{"compound": "Al2AuNi", "space_group": "P4/mmm", "method": "r2SCAN", "400–700 nm absorption cross section per volume of a sphere in water in the small-particle limit [μm²/μm³]": 17, "700–1350 nm absorption cross section per volume of a sphere in water in the small-particle limit [μm²/μm³]": 5.5}
{"compound": "CsCl5", "space_group": "C2/m", "method": "r²SCAN+rVV10", "electric field gradient Vzz at Cs [×10²¹ V/m²]": 2.31, "(Vxx − Vyy)/Vzz at the Cs site": 0.61, "unsigned quadrupole coupling constant (QCC) of Cs [MHz]": 0.192, "max. NQR freq. (Cs) [MHz]": 0.040}
{"compound": "CuRh2Y5", "space_group": "I4/mcm", "method": "r2SCAN", "mean Bader charge on yttrium atoms [e]": 1.35, "mean Bader charge on rhodium atoms [e]": -2.32, "mean Bader charge on copper atoms [e]": -2.12}
{"compound": "IrPtCu2", "space_group": "R-3m", "method": "r2SCAN", "magnitude of ms(Ir) with SOC [μ_B]": 0.00, "total spin moment M_spin with spin–orbit coupling (SOC) [μB per formula unit]": 0.00}
{"compound": "PaVSiO6", "space_group": "P312", "method": "r2SCAN", "electric field gradient Vzz at V [×10²¹ V/m²]": 9.67, "(Vxx − Vyy)/Vzz at the V site": 0.01, "unsigned quadrupole coupling constant (QCC) of V [MHz]": 12.2, "max. NQR freq. (V) [MHz]": 2.61, "electric field gradient Vzz at Si [×10²¹ V/m²]": 0.10, "(Vxx − Vyy)/Vzz at the Si site": 0.04}
{"compound": "Ce3NaRb4Se8", "space_group": "R-3m", "method": "r²SCAN+rVV10", "formation energy [eV/atom]": -1.77}
{"compound": "PtLaCaSr2", "space_group": "P4/mmm", "method": "r2SCAN", "volume [Å^3/atom]": 41.9}
{"compound": "Cs2Na2B10O17", "space_group": "C2/c", "method": "r2SCAN", "band gap pressure coefficient [meV/GPa]": 159, "theoretical dE_g/d ln V [eV]": -4.88, "theoretical V(∂Eg^dir/∂V) [eV]": -4.95, "bulk modulus [GPa]": 30.6}
{"compound": "MnCaBaF7", "space_group": "P21/c", "method": "r²SCAN+U", "hole effective mass along the a axis [m_0]": 13}
{"compound": "CuIrZr4", "space_group": "P4/mmm", "method": "r2SCAN", "mean atoms-in-molecules (AIM) basin volume for Zr [Å^3]": 17.7, "mean atoms-in-molecules (AIM) basin volume for Ir [Å^3]": 24.7, "mean atoms-in-molecules (AIM) basin volume for Cu [Å^3]": 20.1}
{"compound": "HfGeO4", "space_group": "I41/amd", "observed": "HfGeO4 (I41/a): bulk modulus = 242 GPa (high-pressure angle-dispersive powder X-ray diffraction)", "method": "r2SCAN", "bulk modulus [GPa]": 222}
{"compound": "Sn2Ga2Mg3", "space_group": "C2/m", "method": "r2SCAN", "reflectance (λ = 450 nm) [%]": 65, "reflectance (λ = 550 nm) [%]": 60, "reflectance (λ = 633 nm) [%]": 54, "reflectance (λ = 650 nm) [%]": 53}
{"compound": "NiMnGe", "space_group": "P-62m", "method": "r2SCAN", "absorptive part ε2 of the interband dielectric function averaged from 800 to 2500 nm": 30}
{"compound": "HgCsSbTe3", "space_group": "Cmc21", "method": "r²SCAN+rVV10", "mean atoms-in-molecules (AIM) basin volume for Cs [Å^3]": 38.8, "mean atoms-in-molecules (AIM) basin volume for Hg [Å^3]": 26.4, "mean atoms-in-molecules (AIM) basin volume for Sb [Å^3]": 25.2, "mean atoms-in-molecules (AIM) basin volume for Te [Å^3]": 43.0}
{"compound": "SnMnAg2S4", "space_group": "I-42m", "method": "r2SCAN", "largest sphere-integrated spin magnetic moment [μ_B]": 4.20}
{"compound": "Rh5V3", "space_group": "Amm2", "method": "r2SCAN", "mean atoms-in-molecules (AIM) basin volume for V [Å^3]": 9.7, "mean atoms-in-molecules (AIM) basin volume for Rh [Å^3]": 15.8}